DFT results

ThCe<sub>3</sub>N<sub>4</sub>Te<sub>2</sub> [P4mm, no. 99] was studied in DFT (r2SCAN), where its volume equals 20.9 A^3/atom.
Within DFT-PBEsol, Li6AsN [R-3m] is found to have a volume of 15.0 A^3/atom.
Within DFT (r2SCAN), Nb<sub>2</sub>CN [R-3m, no. 166] is found to have a volume of 11.0 A^3/atom.
Al<sub>2</sub>Os<sub>2</sub>Si [I4/mmm, no. 139] was studied in DFT (r2SCAN), where its volume equals 13.3 A^3/atom.
AlNbB<sub>2</sub> [P-6m2, no. 187] was studied in DFT (r2SCAN), where its volume equals 11.0 A^3/atom.
LiSr2CuSb2 [P-6m2] was studied in r2SCAN+rVV10, where its volume equals 26.5 A^3/atom.
ordered Sr<sub>1.5</sub>Ca<sub>1.5</sub>C<sub>3</sub>S [P2<sub>1</sub>, no. 4] was studied in BEEF-vdW, where its volume equals 19.8 A^3/atom.
Within DFT-PBEsol, CaRh2Si2 [I4/mmm] is found to have a volume of 16.3 A^3/atom.
Within DFT (r2SCAN), RbSeO2F [P31] is found to have a volume of 18.1 A^3/atom.
Within DFT (r2SCAN), Ru<sub>2</sub>SrAs<sub>2</sub> [I4/mmm, no. 139] is found to have a volume of 19.9 A^3/atom.
WSb2O6 [P21] was studied in DFT (r2SCAN), where its volume equals 14.3 A^3/atom. Experiment gives WSb2O6 (P-1) a volume of 14.04 Å³/atom (295 K, diffraction).
Within r2SCAN+rVV10, zinc blende tin monosulfide is found to have a volume of 33.5 A^3/atom. As measured, SnS (Pnma) has a volume of 24.19 Å³/atom (diffraction).
ordered Hf<sub>0.5</sub>Zr<sub>1.5</sub>Sb [P-4m2, no. 115] was studied in DFT-PBEsol, where its volume equals 21.8 A^3/atom.
Ag<sub>3</sub>ReP<sub>2</sub> [P-6m2, no. 187] was studied in DFT-PBEsol, where its volume equals 16.5 A^3/atom.
Ca3IrC4 [Immm] was studied in DFT (r2SCAN), where its volume equals 14.5 A^3/atom.
Within DFT (r2SCAN), LiAs<sub>2</sub>PO<sub>7</sub> [P2<sub>1</sub>, no. 4] is found to have a volume of 13.8 A^3/atom.
Within DFT (r2SCAN), Ti<sub>2</sub>HoKO<sub>6</sub> [C2/m, no. 12] is found to have a volume of 11.4 A^3/atom.
Within DFT (r2SCAN), OsTc<sub>2</sub>WHf<sub>2</sub> [P4/mmm, no. 123] is found to have a volume of 16.4 A^3/atom.
B2 AlPt [Pm-3m, no. 221] was studied in DFT (r2SCAN), where its volume equals 14.4 A^3/atom.
Within r2SCAN+D4, MoPoO4(SO4) [P3m1] is found to have a volume of 13.3 A^3/atom.
Within DFT-PBEsol, AcNaGeS<sub>4</sub> [P2<sub>1</sub>, no. 4] is found to have a volume of 26.4 A^3/atom.
ZrPI [Pmmn, no. 59] was studied in r2SCAN+D4, where its volume equals 30.2 A^3/atom.
Within DFT (r2SCAN), ZrSr<sub>2</sub>O<sub>4</sub> [Pbca, no. 61] is found to have a volume of 15.4 A^3/atom.
AlLiSi<sub>2</sub>S<sub>6</sub> [Fdd2, no. 43] was studied in DFT (r2SCAN), where its volume equals 22.4 A^3/atom.